Compound, Symmetry, Case, Theory, Remark, Result, expt.
germanium phosphide (GeP), -, free-standing 2D crystal, PBE0@PBE, -, computed minimum direct band gap 3.130 eV, -
V2NbN3, P-3m1, -, GGA-PBEsol, -, calculated density 7.170 g cm⁻³; mean NN distance 2.071 Å; length of lattice vector a 2.950 Å; cell length c 7.276 Å; V-site bond length averaged over the 6 nearest neighbours 2.051 Å, -
cubic strontium titanate, "Pm-3m, no. 221", -, HSE06, -, computed electronic band gap 3.2 eV, band gap 3.2 eV (cubic perovskite)
PbCd5S6, "Cm, no. 8", keeping the Cd5HgS6 lattice, PBE+D3, doubtful, mh* (harmonic average over directions) 1.409 m_e, -
CsCl-type AgBr, Pm-3m, -, GGA-PBEsol, -, volume per atom 21 Å3/atom, AgBr (Fm-3m): volume 24.04 Å³/atom (diffraction)
Zn5Mg3O8, "Cm, no. 8", "(100) biaxial strain, ε = -2.25%", GGA-PBEsol, -, volume per atom 12 Å3/atom, -
GeMgSeTe, P4/mmm, -, PET-OMAD-S (machine-learned potential), -, softest optical mode frequency at q = 0 (negative if unstable) -105.7 cm^-1, -
TiGeSiN4, Cm, -, optB88-vdW, -, heat of formation -0.8 eV atom⁻¹, -
AlB3N4, Pmm2, -, LDA, doubtful: it includes the strain energy of another functional's geometry, heat of formation -1.1 eV atom⁻¹, -
W2ZrS6, "P-3m1, no. 164", -, HSE06, -, computed electronic band gap 0.0 eV, -
AlGaAsSb, "P3m1, no. 156", -0.8% [0001] uniaxial strain, HSE06@PBE, -, computed electronic band gap 0.7 eV, -
GaRu3, "Fm-3m, no. 225", -, vdW-DF-C09, doubtful: it includes the strain energy of another functional's geometry, heat of formation 0.2 eV atom⁻¹, -
CuNiCo3, "R3m, no. 160", -1.6% [0001] uniaxial strain, GGA-PBEsol, doubtful, uniaxial tensile stress (negative in compression) -5.917 GPa, -
hafnium silicate (HfSiO4), "I-4m2, no. 119", -, GW (G0W0@PBEsol), -, computed electronic band gap 6.2 eV, HfSiO4 (amorphous): band gap 6.0 eV
Sn2GeSeTe2, P-3m1, -0.5% biaxial strain in the (10-10) plane, LDA, -, ΔE vs. the undeformed cell 0.423 meV per atom; average in-plane stress (tensile positive) -0.496 GPa, -
NaYbS2, R-3m, -, HSEsol, 4f levels left out, computed minimum direct band gap 4.185 eV, -
Al4In2PAs5, "Cm, no. 8", -, r²SCAN, -, computed electronic band gap 1.7 eV, -
Ga2Cs2Br3F3, "R3m, no. 160", -, WC, doubtful: it includes the strain energy of another functional's geometry, heat of formation -2.0 eV atom⁻¹, -
Al2GaInSb4, "P3m1, no. 156", "P3m1 configuration, 30% heteroatomic pairs", MACE-MPA-0 (machine-learned potential), -, total energy with respect to the P3m1 configuration with 20% unlike-atom pairs -0.976 meV per atom, -
In6Se5S, -, "free-standing 2D crystal, biaxially strained in plane by +2%", PET-MAD-S 1.6 (machine-learned potential), -, ΔE vs. the undeformed cell 5.885 meV per atom; mean in-plane 2D stress (positive = tensile) 1.294 N/m, -
SnVS4, "Cmmm, no. 65", P = 0.5 GPa, GGA-PBEsol, -, DOS near EF (about ±0.2 eV) 0.399 states/eV per atom; spin polarization around the Fermi energy 65.14 %; largest local spin magnetic moment μ_spin 1.075 μ_B, -
SnMgNa2, "P63/mmc, no. 194", -, GGA-PBEsol, -, volume per atom 27 Å3/atom, "volume 27.85 Å³/atom (293 K, diffraction)"
AgPt3, "Pm-3m, no. 221", keeping the Pt3Zn lattice, GGA-PBEsol, doubtful, DOS near EF (about ±0.2 eV) 0.842 states/eV per atom, -
Mo2Se3Te, "P3m1, no. 156", -, PBE+D3(BJ), -, calculated density 7.415 g cm⁻³; mean NN distance 2.561 Å; length of lattice vector a 3.331 Å; cell length c 12.97 Å; Mo-site bond length averaged over the 6 nearest neighbours 2.576 Å, -
Ge3SiO8, "C2/m, no. 12", -, GGA-PBEsol, -, mh* (harmonic average over directions) 1.274 m_e, -
Hg6SSe4Te, "P3m1, no. 156", keeping the Cd6SSe4Te lattice, MACE-MPA-0 (machine-learned potential), -, G_VRH 11.73 GPa; VRH Young's modulus 32.27 GPa; elastic constant C11 59.65 GPa; elastic constant C12 38.66 GPa; elastic constant C13 30.93 GPa; elastic constant C33 69.34 GPa, -
Au2Sr, "P6/mmm, no. 191", -, PW91, -, DOS near EF (about ±0.2 eV) 0.318 states/eV per atom; average electron speed at the Fermi level 8.168 10⁵ m/s, -
Ba2TaSnO6, P4/mmm, -, GGA-PBE, -, DOS near EF (about ±0.2 eV) 0.092 states/eV per atom, -
GaInSe2, "R3m, no. 160", +3% [1-100] uniaxial strain, PBE0@PBE, doubtful: a single step from semilocal orbitals may not be sound here, computed minimum direct band gap 1.201 eV, -
Zr3Hf3C2N2, "Pm, no. 6", "(010) biaxial strain, ε = +1.6%", PET-OMAD-S (machine-learned potential), -, volume per atom 15 Å3/atom, -
Zn3Cd2S5, "R3m, no. 160", "(0001) biaxial strain, ε = +3.6%", PET-OMAD-S (machine-learned potential), -, ΔE vs. the undeformed cell 19.32 meV per atom; average in-plane stress (tensile positive) 3.896 GPa, -
NbN, I41md, -, GGA-PBE, -, computed minimum direct band gap 0.674 eV, -